DFT results

| crystal | symmetry | system | functional | remark | result | measured |
|---|---|---|---|---|---|---|
| BaAu2O4 | I41/a | +1.2% uniaxial strain along [001] | PBEsol | - | calculated smallest valence-to-conduction band gap at the same k-point 1.557 eV | - |
| Sr3Ti2ZrO9 | P-3m1 | -1.2% biaxial strain in the (0001) plane | HLE16 | - | calculated smallest valence-to-conduction band gap at the same k-point 2.379 eV | - |
| γ-P₃N₅ | - | [100] axis strained uniaxially by -2% | PBEsol on HSE06 bands+SOC | doubtful | μn (directional avg., T = 300 K) 41.03 cm²/Vs; electron mobility μe in the loading direction at room temperature 55.03 cm²/Vs; electron mobility μe at room temperature averaged over directions normal to the stress axis 34.02 cm²/Vs; μh (300 K, directional average) 35.74 cm²/Vs; average μh normal to the stress axis at room temperature 44.77 cm²/Vs | - |
| Nb₃CN₂ | Amm2 | - | PBEsol | - | electronic density of states near the Fermi level (within about 0.2 eV) 0.260 states/eV per atom; arithmetic mean of the Voigt and Reuss shear moduli 161.6 GPa; Young's modulus (Voigt–Reuss–Hill average) 409.2 GPa; ħω_p (directional average) 3.498 eV; direction-averaged ρλ 19.85 10⁻¹⁶ Ω m²; VRH Poisson's ratio 0.266 | - |
| Cu₂ScLaO₂Te₂ | P4mm | - | r2SCAN | doubtful: the cell is unstable against strain in DFT | C11 155.2 GPa; C12 43.27 GPa; C13 52.23 GPa; C33 104.8 GPa; C44 -32.79 GPa | - |
| Ga₄Al₂Ca | I4/mmm | - | HSE06 | - | calculated band gap Eg 0.0 eV | - |
| LiRhS2 | P-3m1 | - | r2SCAN | - | hole effective mass (harmonic mean over directions) 1.239 mₑ | - |
| GaBP2 | R3m | -1.5% uniaxial strain along [1-100] | HSE06+D3(BJ) | - | calculated band gap Eg 0.9 eV | - |
| Mo₃Ti | Immm | - | PET-OMat-S (machine-learned potential) | - | highest phonon frequency at q = 0 for the cell used in the calculation 280.9 cm-1 | - |
| HfCs₂Cl₄Br₂ | C2/m | - | optB88-vdW | - | calculated band gap Eg 3.6 eV | - |
| In₂PAs | P3m1 | +2.4% (0001) biaxial strain | rev-vdW-DF2 | - | calculated band gap Eg 0.0 eV | - |
| HgCdC4N4S4 | I-4 | - | HSE06 | - | calculated band gap Eg 3.6 eV | band gap 3.27 eV |